crystal & space group & case & theory & remark & result & lab value \\
\hline
triclinic ordered Na$_{0.5}$Li$_{0.5}$CuO$_{2}$ & P$\bar{1}$ & - & PBE & - & average bond length from Li to its 6 closest atoms 2.276 Å & - \\
wurtzite GaAs & P63mc & (11-20) surface, 10.1 Å film & PBE & - & electron affinity 3.99 eV & GaAs (F-43m): electron affinity = 4.07 eV (300 K) \\
Zn6S2Se3Te & Pm & neutral S vacancy (site 2 of 2), 24-atom cell & PBEsol & - & computed largest eigenvalue gap in the neighborhood of the Fermi level 0.878 eV; computed ε(lowest unoccupied) − ε(highest occupied) 0.878 eV & - \\
trigonal Sc$_{2}$Ge$_{2}$Se$_{5}$ & P$\bar{3}$m1 & - & PBE0 & - & computed energy gap 1.86 eV & - \\
rhombohedral VCoNiSi$_{3}$ & R3m & neutral Co$_{\mathrm{Si}}$ center (next to 3 Co and 1 Ni), 24 atoms per supercell & PBEsol & - & average displacement of first-nearest-neighbor atoms away from the defect site 0.036 Å; largest host-atom relaxation distance 0.213 Å & - \\
monoclinic Sc$_{2}$TiSiO$_{7}$ & Cm & (010) face, 8.7-Å-thick slab & PBEsol & - & electron affinity 2.50 eV & - \\
TaWSSe3 & P3m1 & Nb substituting for Ta, 1 in 4 & PBE+D3(BJ) & - & D(E) averaged from about 0.4 eV below to about 0.4 eV above E$_{F}$ 0.382 states/eV per atom & - \\
LuF3 & P-3m1 & (10-10) surface, 10.1 Å film & PBE & - & electron affinity 2.16 eV & - \\
RbLi2H3 & P-3m1, #164 & (11-20)-oriented surface, 10.0 Å film & PBE & doubtful: the cells may differ in a second way, such as a distortion that only some of them made, so their differences needn't come from the stated change & electron affinity 0.89 eV & - \\
GdPtBi & F-43m & neutral Bi interstitial, 24-atom cell & PBE & - & largest host-atom relaxation distance 0.166 Å & - \\
MgZnO2 & R-3m & (11-20) surface, 7.5 Å film & PBE & - & electron affinity 3.84 eV & - \\
InGaO2 & R3m & sheet, 3 layers & LDA & doubtful: the gap is so narrow that the bands may be crossed or inverted & computed lowest direct band-gap energy E$_{dir}$ 0.717 eV & - \\
graphite (C) & P6$_{3}$/mmc & - & r2SCAN+rVV10 & - & volume 8.7 A^3/atom & volume = 8.82 Å³/atom (diffraction) \\
tetragonal TiMoN & I$\bar{4}$m2 & (100) face, 8.5-Å-thick slab & PET-OMAD-S (machine-learned potential) & - & γ$_{surf}$ 1.89 J m-2 & - \\
Co4HfZrSi4 & P4/mmm & - & PET-OMat-S (machine-learned potential) & - & B$_{0}$ 179 GPa & - \\
Pb2HfTiO6 & P4mm & Sb substituting for Pb, 1 in 8 & PET-OMat-S+D3(BJ) (machine-learned potential) & - & substitutional energy 0.78 eV & - \\
Na6SbPS8 & P-4 & - & revPBE & - & orientationally averaged effective hole mass (harmonic average) 1.234 m_0 & - \\
2H-SnS2 & P-3m1 & sheet, 2 layers & LDA & - & ionisation energy 6.77 eV & SnS2 (P-3m1): ionisation energy = 6.44 eV (single crystal, 300 K, slight surface contamination, possible band bending, XPS) \\
trigonal MgGeN$_{2}$ & P3m1 & In$_{\mathrm{Ge}}$ center, 1-in-9 replacement & PBE & - & net spin magnetization integrated over the cell 0.997 μ_B; maximum site-projected spin moment 0.131 μ_B & - \\
tetragonal Hf$_{4}$CP$_{4}$ & I4/mmm & (100) face, 4.5-Å-thick slab & PBEsol & - & mean distance to the closest neighbouring atom 2.352 Å; distance between the top and bottom atomic planes of the slab 2.822 Å; smallest interatomic separation 1.996 Å & - \\
hexagonal Tl$_{2}$VCS & P$\bar{6}$m2 & - & MACE-MPA-0 (machine-learned potential) & - & volume 20.3 A^3/atom & - \\
monoclinic W$_{2}$MoS$_{3}$Se$_{3}$ & Cm & - & PBE+D3(BJ) & - & volume 18.6 A^3/atom & - \\
hexagonal ordered AlSe$_{0.5}$S$_{0.5}$ & P6$_{3}$mc & - & optB88-vdW & - & orientationally averaged effective hole mass (harmonic average) 0.517 m_0 & - \\
tetragonal YNi$_{2}$B$_{2}$C & I4/mmm & (100) face, 7.0-Å-thick slab & r²SCAN & - & D(E) averaged from about 0.2 eV below to about 0.2 eV above E$_{F}$ 0.432 states/eV per atom & - \\
orthorhombic Ga$_{3}$Sb$_{2}$P & Imm2 & (010) face, 18.7-Å-thick slab & HSE06@PBE & - & electron affinity 3.98 eV & - \\
rhombohedral ZnIn$_{2}$GeO$_{6}$ & R$\bar{3}$ & neutral In$_{\mathrm{Ge}}$ center, 40 atoms per supercell & PBE & - & computed largest eigenvalue gap in the neighborhood of the Fermi level 1.068 eV; computed ε(lowest unoccupied) − ε(highest occupied) 0.000 eV & - \\
orthorhombic ordered TiSi$_{0.75}$Ge$_{0.25}$ & Fmmm & Ta$_{\mathrm{Ti}}$ center (site 2 of 2), 1-in-16 replacement & r²SCAN & - & D(E) averaged from about 0.4 eV below to about 0.4 eV above E$_{F}$ 0.560 states/eV per atom & - \\
tetragonal TiNb$_{3}$Co$_{8}$ & P$\bar{4}$m2 & neutral V$_{\mathrm{Co}}$ center (site 1 of 2), 24 atoms per supercell & PBEsol & doubtful & net spin magnetization integrated over the cell 0.453 μ_B; maximum site-projected spin moment 0.074 μ_B & - \\
Ag3O4 & P21/c & - & PBEsol & doubtful & D(E) averaged from about 0.4 eV below to about 0.4 eV above E$_{F}$ 0.411 states/eV per atom & - \\
trigonal Ga$_{2}$AlP$_{3}$ & P3m1 & (11$\bar{2}$0) face, 7.8-Å-thick slab & GLLB-SC & - & computed lowest direct band-gap energy E$_{dir}$ 2.791 eV & - \\
orthorhombic Ga$_{2}$AlPAs$_{2}$ & Imm2 & (010) face, 17.8-Å-thick slab & PBEsol+D3 & - & electron affinity 4.35 eV & - \\
orthorhombic GaAl$_{2}$P$_{3}$ & C222 & - & PBEsol & - & a 5.465 Å; unit-cell parameter b 16.36 Å; length of lattice vector c 5.464 Å & - \\